{"formula": "LuPtIn₂", "sg": "P4/mmm", "xc": "PET-OMat-S (machine-learned potential)", "shear modulus (VRH average) [GPa]": 29.49, "modulus of elasticity (Hill average) [GPa]": 79.45, "elastic modulus C11 [GPa]": 118.5, "elastic modulus C12 [GPa]": 96.98, "elastic modulus C13 [GPa]": 58.59, "elastic modulus C33 [GPa]": 120.3}
{"formula": "TaTe₄", "sg": "P4/mcc", "xc": "MACE-MPA-0 (machine-learned potential)", "shear modulus (VRH average) [GPa]": 24.36, "modulus of elasticity (Hill average) [GPa]": 60.39, "elastic modulus C11 [GPa]": 84.33, "elastic modulus C12 [GPa]": 29.85, "elastic modulus C13 [GPa]": 14.31, "elastic modulus C33 [GPa]": 67.77}
{"formula": "hcp La", "case": "under biaxial strain of +1.6% in the (0001) plane", "xc": "DFT (PBEsol)", "average volume per atom [Å^3/atom]": 35.5, "experiment": "unstrained La (Fm-3m): volume 37.03 Å³/atom (diffraction)"}
{"formula": "Mn₃IrN", "sg": "P4̄m2", "case": "-0.8% uniaxial deformation along [100]", "xc": "SevenNet-l3i5 (machine-learned potential)", "remark": "doubtful", "elastic strain energy [meV/atom]": 0.530, "tension-positive uniaxial stress [GPa]": -1.740}
{"formula": "TiPtS₄", "sg": "P2/m", "case": "lattice parameters set to HfPtS₄ values", "xc": "TASK", "mh* (harmonic average over directions) [m_e]": 0.687}
{"formula": "AuTaN₂", "sg": "R3̄m", "xc": "r2SCAN meta-GGA", "calculated band-gap energy [eV]": 0.41}
{"formula": "SnGe", "sg": "P63mc", "xc": "DFT (PBE)", "lattice constant a [Å]": 4.382, "lattice constant c [Å]": 7.207, "mass per unit volume [g/cc]": 5.303, "mean nearest-neighbour (NN) spacing [Å]": 2.686}
{"formula": "cubic TiS2", "sg": "Fd-3m", "case": "+1.5% biaxial strain in the (001) plane", "xc": "GFN1-xTB (tight binding)", "average volume per atom [Å^3/atom]": 19.1, "experiment": "unstrained TiS2 (C2/m): volume 39.12 Å³/atom (diffraction)"}
{"formula": "LaCuSTe", "sg": "P2₁/c", "case": "under biaxial strain of -1.5% in the (010) plane", "xc": "DFT (PBEsol)", "remark": "doubtful: the gap is so narrow that the bands may be inverted", "CBM effective mass [m_e]": 0.24}
{"formula": "NbReS₂Se₂", "sg": "R3m", "case": "under biaxial strain of +1% in the (0001) plane", "xc": "PBE+D3(BJ)", "remark": "doubtful: the average over energy may be far from the value at the Fermi level itself, and can even change the other way", "average DOS within approximately ±0.2 eV of the Fermi level [states/eV per atom]": 0.659}
{"formula": "fluorite-type SrCl₂", "sg": "Fm3̄m", "case": "under biaxial strain of +1% in the (001) plane", "xc": "r2SCAN+D3(BJ)-ATM", "mh* (harmonic average over directions) [m_e]": 1.062, "elastic strain energy [meV/atom]": 1.475, "mean in-plane stress σ∥ (positive = tensile) [GPa]": 0.829}
{"formula": "rhombohedral Sb", "sg": "R-3m", "case": "+2% biaxial strain in the (0001) plane", "xc": "DFT (PBE)", "remark": "without LO-TO splitting", "ω_max(Γ) [1/cm]": 138, "experiment": "Sb (R-3m): highest zone-centre phonon 150 cm⁻¹ (at room temperature, by Raman spectroscopy, on crystalline antimony of 99.999% purity)"}
{"formula": "In2PSb", "sg": "P3m1", "case": "-1.2% biaxial strain in the (10-10) plane", "xc": "DFT (PBEsol)", "average volume per atom [Å^3/atom]": 29.2}
{"formula": "ordered Ta₀.₅Nb₀.₅N", "sg": "P6̄m2", "xc": "DFT-LDA", "average DOS within approximately ±0.2 eV of the Fermi level [states/eV per atom]": 0.088}
{"formula": "CuFeF₄", "sg": "Cmmm", "xc": "DFT (PBE)", "max. atomic spin moment ms [Bohr magnetons]": 3.916}
{"formula": "SnMoS₄", "sg": "P6̄m2", "case": "under biaxial strain of -0.75% in the (0001) plane", "xc": "DFT-LDA", "average volume per atom [Å^3/atom]": 18.5}
{"formula": "ordered In₀.₅Al₀.₅P₀.₅Sb₀.₅", "sg": "R3m", "xc": "SevenNet-0 (machine-learned potential)", "remark": "without LO-TO splitting", "ω_max(Γ) [1/cm]": 401}
{"formula": "cubic ZnTe", "case": "+1.5% (110) biaxial strain, out-of-plane dimension fixed", "xc": "WC", "elastic strain energy [meV/atom]": 4.594, "mean in-plane stress σ∥ (positive = tensile) [GPa]": 1.605}
{"formula": "ZrTi₂Zn₂Sn₂", "sg": "Fmmm", "case": "under biaxial strain of -2% in the (010) plane", "xc": "PET-OMAD-S (machine-learned potential)", "elastic strain energy [meV/atom]": 11.48, "mean in-plane stress σ∥ (positive = tensile) [GPa]": -5.322}
{"formula": "CoPt₃Ni₂Cu₆", "sg": "Pmm2", "xc": "PET-OMat-S (machine-learned potential)", "frequency of the lowest Γ-point optical mode (negative values denote imaginary frequencies) [1/cm]": 40.80}
{"formula": "CuSe", "sg": "P6₃mc", "xc": "DFT (PBE)", "average volume per atom [Å^3/atom]": 20.9, "experiment": "CuSe (P63/mmc): volume 19.31 Å³/atom (diffraction)"}
{"formula": "Si", "sg": "C2/m", "case": "under biaxial strain of -0.8% in the (001) plane", "xc": "DFT (PBEsol)", "elastic strain energy [meV/atom]": 1.329, "mean in-plane stress σ∥ (positive = tensile) [GPa]": -1.270}
{"formula": "ordered AlAs₀.₅P₀.₅", "sg": "R3m", "xc": "DFT (PBEsol)", "average volume per atom [Å^3/atom]": 21.7}
{"formula": "MgCoO₂", "sg": "P3m1", "xc": "MACE-MPA-0 (machine-learned potential)", "remark": "not the ground state; without LO-TO splitting", "ω_max(Γ) [1/cm]": 548}